First-principles data

Q: What does PBEsol give for V₃Cu [No. 65] (at 10 GPa)?
A: The lowest optical phonon frequency at Γ (imaginary shown as negative) is 102.4 cm^-1.

Task: estimate the PET-MAD-S 1.6 (machine-learned potential) result for Al₅As₃Se₃ [No. 25].
Answer: lowest optical phonon frequency at Γ (imaginary shown as negative) 53.81 cm^-1, direction-averaged lattice contribution to the thermal conductivity at 300 K 14.96 W m-1 K-1 and direction-averaged lattice contribution to the thermal conductivity at 300 K with every element isotopically pure 15.77 W m-1 K-1

Task: estimate the r2SCAN result for zircon-type ZrSiO₄ ((110) plane strained biaxially by +1%).
Answer: lowest optical phonon frequency at Γ (imaginary shown as negative) 144.2 cm^-1, direction-averaged lattice contribution to the thermal conductivity at 300 K 20.08 W m-1 K-1, basal-plane (⊥ c) lattice thermal conductivity at T = 300 K 19.32 W m-1 K-1, lattice contribution to the c-axis thermal conductivity at 300 K 21.61 W m-1 K-1 and direction-averaged lattice contribution to the thermal conductivity at 300 K with every element isotopically pure 20.46 W m-1 K-1
Measurements on unstrained ZrSiO4 (zircon, I41/amd) find a thermal conductivity of 0.05 W/(cm K) (ceramic), a thermal conductivity of 0.0401 W/(cm K), or 4.01 W/(m K) (single crystal, in the basal plane, 318.7 K, natural crystal with some impurity) and a thermal conductivity of 0.0392 W/(cm K) (single crystal, along c, 318.8 K, natural crystal with some impurity).

Q: What does HSE12s give for Au₂AgIn₂Sn [No. 115] ((001) plane strained biaxially by -2.25%)?
A: The lowest optical phonon frequency at Γ (imaginary shown as negative) is 42.12 cm^-1.

Q: What does PBEsol give for Zr₆PtSb₂ [No. 189] ((112̄0) plane strained biaxially by +2.4%)?
A: The lowest optical phonon frequency at Γ (imaginary shown as negative) is 91.73 cm^-1.

Q: What does PBEsol give for Ca₈Pd₃Au [No. 89]?
A: The lowest optical phonon frequency at Γ (imaginary shown as negative) is 16.56 cm^-1.

Task: estimate the r2SCAN result for Ca2MnN2 [C2/m].
Answer: lowest optical phonon frequency at Γ (imaginary shown as negative) 129.3 cm^-1

Q: What does PET-OMat-S+D3(BJ) (machine-learned potential) give for barium triselenide [No. 63]?
A: The lowest optical phonon frequency at Γ (imaginary shown as negative) is 39.97 cm^-1, the direction-averaged lattice contribution to the thermal conductivity at 300 K is 0.627 W m-1 K-1 and the direction-averaged lattice contribution to the thermal conductivity at 300 K with every element isotopically pure is 0.627 W m-1 K-1.
When BaSe3 (P-421m) is measured, the thermal conductivity is 1.07 W/(m K) (polycrystal, 295 K, total thermal conductivity of a semiconductor).

Q: What does PBEsol give for Pd4AuIn [C2/m] (at 6 GPa)?
A: The lowest optical phonon frequency at Γ (imaginary shown as negative) is 106.0 cm^-1.

Q: What does HSE06 give for Cd₃In₃P₃Se₂S [No. 8]?
A: The lowest optical phonon frequency at Γ (imaginary shown as negative) is 47.37 cm^-1.

Q: What does EAM (force field) give for Ti3MoAl2 [P-3m1]?
A: The lowest optical phonon frequency at Γ (imaginary shown as negative) is 100.8 cm^-1.

Q: What does optB88-vdW give for Ba₂BiSb₂ [No. 71]?
A: The lowest optical phonon frequency at Γ (imaginary shown as negative) is 48.81 cm^-1.

Q: What does MACE-MPA-0 (machine-learned potential) give for Zr₂NiPb [No. 11] (lattice fixed to that of Zr₂NiGe)?
A: The lowest optical phonon frequency at Γ (imaginary shown as negative) is 58.16 cm^-1.

Q: What does PBEsol give for CaRuZn [No. 74]?
A: The lowest optical phonon frequency at Γ (imaginary shown as negative) is 130.3 cm^-1, the e-ph coupling constant is 0.473 and the mean free path of electrons at 300 K is 4.838 nm.

Task: estimate the r2SCAN result for Ba5Ta4O15 [P-3m1] (+0.8% uniaxial strain along [1-100]).
Answer: lowest optical phonon frequency at Γ (imaginary shown as negative) 63.01 cm^-1

Q: What does PBEsol give for ordered MgSe₀.₅Te₀.₅ [No. 123] (strained +2.25% in shear between [100] and [001])?
A: The lowest optical phonon frequency at Γ (imaginary shown as negative) is 36.21 cm^-1.

Task: estimate the r2SCAN result for Ca₂YS₃ [No. 164] (uniaxial [0001] strain of +1.5%).
Answer: lowest optical phonon frequency at Γ (imaginary shown as negative) 116.9 cm^-1

Q: What does r2SCAN give for SrNiSi [P4/nmm] (-1% biaxial strain in the (001) plane)?
A: The lowest optical phonon frequency at Γ (imaginary shown as negative) is 85.56 cm^-1.

Task: estimate the HISS result for SrNiSi₂ [No. 166].
Answer: lowest optical phonon frequency at Γ (imaginary shown as negative) 125.4 cm^-1

Q: What does r2SCAN give for CsK₂Cl₃ [No. 164]?
A: The lowest optical phonon frequency at Γ (imaginary shown as negative) is 55.27 cm^-1.

Q: What does PET-OMat-S (machine-learned potential) give for SrCr₂C₂ [No. 139] ((001) plane strained biaxially by +1%)?
A: The lowest optical phonon frequency at Γ (imaginary shown as negative) is -39.03 cm^-1.

Task: estimate the PBEsol result for HfVSn [No. 139].
Answer: lowest optical phonon frequency at Γ (imaginary shown as negative) 76.47 cm^-1

Q: What does r2SCAN+D3(BJ)-ATM give for rock-salt strontium oxide [No. 225] ((001) plane strained biaxially by -0.8%)?
A: The lowest optical phonon frequency at Γ (imaginary shown as negative) is 205.8 cm^-1, the average electronic part of the relative permittivity is 3.527, the long-wavelength refractive index n_∞ averaged over polarisation directions is 1.878 and the birefringence Δn (n_e − n_o) is -0.002.
Measurements on unstrained SrO (Fm-3m) find an electronic permittivity of 3.31 (square of refractive index) and a refractive index of 1.87 (average index).

Task: estimate the PET-OMat-S+D3(BJ) (machine-learned potential) result for niobium dioxyfluoride [No. 9].
Answer: lowest optical phonon frequency at Γ (imaginary shown as negative) 70.13 cm^-1